Computed values

* Mg4Nb2O9 (space group P-3c1, No. 165): HSE06+D3 theoretical minimum direct band gap 5.41 eV
* Nb5Si3 (space group I4/mcm, No. 140): PBEsol ΔEf -0.7 eV/atom [lab value: formation enthalpy -452.2 kJ/mol, or -0.5858 eV/atom]
* ZrCl3 (space group P63/mcm, No. 193): HSEsol ΔEf -2.0 eV/atom [lab value: ZrCl3 (phase not stated): formation enthalpy -178.6 kcal/mol (298 K)]
* schafarzikite (FeSb2O4): r²SCAN site-resolved spin magnetic moment of Fe 3.41 μ_B [lab value: ordered moment 3.8 μB (for Fe, 4.2 K)]
* MgIn2S4 (space group Imma, No. 74): LDA cell volume per atom 21 Å³ per atom [lab value: MgIn2S4 (Fd-3m): volume 21.80 Å³/atom (diffraction)]
* Lu (space group P63/mmc, No. 194): PBE+D3 magnetic moment 0.0 μB per atom
* BeAl2O4 (space group Pnma, No. 62): PBE0 theoretical E_gap 9.1 eV [lab value: band gap 9.0 eV (chrysoberyl, single crystal)]
* NH4Cl phase III: optB88-vdW aggregate shear modulus 15.2 GPa, effective isotropic Young modulus Y 38.5 GPa, orientation-averaged Poisson's ratio 0.268, c11 48.4 GPa, c12 17.2 GPa, c13 17.2 GPa